Task: estimate the r2SCAN result for Cu1 Ni2 W1 (space group No. 119) (in the unit cell of WPtNi2).
Answer: net magnetic moment 0.00 μB per atom

Q: What does r2SCAN give for Ba2 Cu1 Ni1 O4 (space group No. 12) (-2% biaxial strain parallel to (001))?
A: The net magnetic moment is 0.12 μB per atom.

Q: What does r2SCAN+rVV10 give for C5 Cr1 Si3 Ti1 (space group No. 156) (under biaxial strain of +1% in the (0001) plane, other dimensions fixed)?
A: The net magnetic moment is 0.20 μB per atom.

Q: What does rMS-RPBEl give for Co4 Ga1 Y1 (space group No. 216) (uniaxial strain ∥ [001]: -1%)?
A: The net magnetic moment is 0.75 μB per atom.
Experimentally, unstrained Co4 Ga1 Y1 (alloy, P6/mmm) has a saturation moment per atom of 0.7167 μB (4 K, magnetisation to 9 T).

Q: What does r2SCAN give for Ba2 Co1 Ge1 (space group No. 8) (remark: doubtful)?
A: The net magnetic moment is 0.26 μB per atom.

Q: What does PBEsol+SOC give for Co1 O2 Se2 Sr2 Zn1 (space group No. 156) (remark: not the ground state)?
A: The net magnetic moment is 0.37 μB per atom.

Task: estimate the LDA result for Ag2 Au1 Ti1 (space group No. 139) (in the unit cell of ScAuAg2).
Answer: net magnetic moment 0.16 μB per atom

Q: What does AM05 give for Cr1 Mn2 Ni1 (space group No. 225) (remark: doubtful)?
A: The net magnetic moment is 1.24 μB per atom.